First-principles data

At the HSEsol level, α-Nb₂C (space group #62) shows a ΔHf of -0.69 eV per atom. In experiments on Nb2C (α, orthorhombic), the formation enthalpy is -186.3 kJ/mol, or -0.6436 eV/atom. According to DFT (PBE), the cesium thulium zinc telluride CsTmZnTe₃ (space group #63) has a ΔHf of -1.09 eV per atom. According to vdW-DF3-opt2, B3 BeTe has a ΔHf of -0.37 eV per atom. According to r2SCAN+rVV10, cubic antiperovskite MgNi₃C has a ΔHf of -0.10 eV per atom. At the r2SCANh level, 1T-CrTe₂ shows a ΔHf of -0.39 eV per atom. According to r2SCAN+rVV10, corrected for spin-orbit coupling, Bi2O2Se (space group I4/mmm) has a ΔHf of -0.94 eV per atom. When Bi2O2Se (I4/mmm) is measured, the formation enthalpy is -438 kJ/mol (give or take 0.035, at 298 K, from decomposition pressures). According to revPBE+D3, thenardite (Na₂SO₄) has a ΔHf of -1.84 eV per atom. Experiment gives Na2SO4 (Fddd) a formation enthalpy of -1387.8 kJ/mol (thenardite, 298 K). According to rVV10, EuB6 (space group Pm-3m) has a ΔHf of -0.50 eV per atom. According to DFT (PBE), MoI2 (space group Cmce) (remark: it relaxed far from the starting structure) has a ΔHf of -0.40 eV per atom. In experiments on it, the formation enthalpy is -0.363 eV/atom. At the DFT-LDA level, Ba9SrTi10O30 (space group P4) shows a ΔHf of -3.51 eV per atom. According to DFT (PBE), intermetallic Pd₂Ga (space group #62) has a ΔHf of -0.63 eV per atom. In experiments on it, the formation enthalpy is -193 kJ/mol (give or take 0.021, by high-temperature direct synthesis calorimetry). At the rev-vdW-DF2 level, the cesium arsenide Cs₃As (space group #185) shows a ΔHf of -0.35 eV per atom. According to vdW-DF-cx, cubic TiH₂ has a ΔHf of -0.53 eV per atom. Experiment gives it a formation enthalpy of -144 kJ/mol (cubic, 298 K). At the rVV10 level, AuTeI (space group P21/c) shows a ΔHf of -0.09 eV per atom. According to DFT (PBEsol), Sr₂(VO)₃(SeO₃)₅ (space group #62) has a ΔHf of -1.73 eV per atom. At the DFT (r2SCAN) level, α-Li₃N shows a ΔHf of -0.45 eV per atom. Experiment gives it a formation enthalpy of -164.56 kJ/mol (298 K).